Calculated properties

With DFT (LDA), we obtain for rhombohedral AlAsBN (R3m) a bulk modulus of 156 GPa.
With DFT-PBE, we obtain for hexagonal Ga$_2$InSb$_3$ (P6$_3$mc) a bulk modulus of 41 GPa.
Calculations on zinc-blende Sn$_{0.5}$Ge$_{0.5}$ with SevenNet-l3i5 (machine-learned potential) yield a bulk modulus of 55 GPa.
With SevenNet-0 (machine-learned potential), we obtain for tetragonal CeCuO$_4$Pb (I4mm) a bulk modulus of 39 GPa.
Calculations on orthorhombic AlAsBiGa (I2$_1$2$_1$2$_1$) (on the lattice of GaAlAsSb) with DFT-r2SCAN yield a bulk modulus of 69 GPa.
With DFT-PBE, we obtain for PbSrGe2O6 (P4/mmm) a bulk modulus of 157 GPa.
Calculations on monoclinic ordered GaP$_{0.5}$As$_{0.5}$ (Cm) with GFN1-xTB (tight binding) yield a bulk modulus of 63 GPa.
Calculations on tetragonal ordered BiOBr$_{0.5}$I$_{0.5}$ (P4mm) with PBE+D3(BJ) yield a bulk modulus of 37 GPa.
With DFT-PBEsol, we obtain for cubic BaSnO3 (Pm-3m) a bulk modulus of 151 GPa. In the lab, it shows a bulk modulus of 145.8 GPa (polycrystal, 95% dense, ultrasonic pulse-echo).
With PBE+D3(BJ), we obtain for trigonal Te (P3221) a bulk modulus of 37 GPa. As measured, it has a bulk modulus of 23 GPa (298 K, isothermal).
With DFT-PBEsol, we obtain for orthorhombic O$_6$Pb$_2$ScTa (Amm2) a bulk modulus of 121 GPa.
With SevenNet-0 (machine-learned potential), we obtain for Nb2CTi (R-3m) a bulk modulus of 172 GPa.
With PET-OMat-S (machine-learned potential), we obtain for monoclinic ordered CoGe$_{0.25}$Si$_{0.75}$ (Pm) a bulk modulus of 175 GPa.
With PET-OMat-S (machine-learned potential), we obtain for orthorhombic Hg$_3$SeTe$_2$ (Imm2) a bulk modulus of 37 GPa.
Calculations on tetragonal ordered Sc$_{0.5}$Ga$_{0.5}$N (P4/mmm) (on the lattice of ScAlN2) with PW91 yield a bulk modulus of 260 GPa.
Calculations on Hf3Ti4N7 (Immm) with PET-OMat-S (machine-learned potential) yield a bulk modulus of 253 GPa.